hybrid DFT (HSE06) gives X2-Y2SiO5 (space group C2/c) a calculated smallest valence-to-conduction band separation at the same k-point of 6.48 eV, a calculated density of 4.41 g/cm^3 and an energy relative to competing phases of -34 meV per atom. In experiments on it, the optical gap is 6.69 eV (8 K) and the density is 4.54 g/cm³. hybrid DFT (HSE06) gives SnNaP (space group No. 166) a calculated smallest valence-to-conduction band separation at the same k-point of 1.77 eV. DFT (r2SCAN) gives Al₇Ga₄Cu₃O₁₈ (space group No. 12) a calculated smallest valence-to-conduction band separation at the same k-point of 1.88 eV. hybrid DFT (HSE06) gives Ga₂GeO₅ (space group No. 10) a calculated smallest valence-to-conduction band separation at the same k-point of 4.31 eV.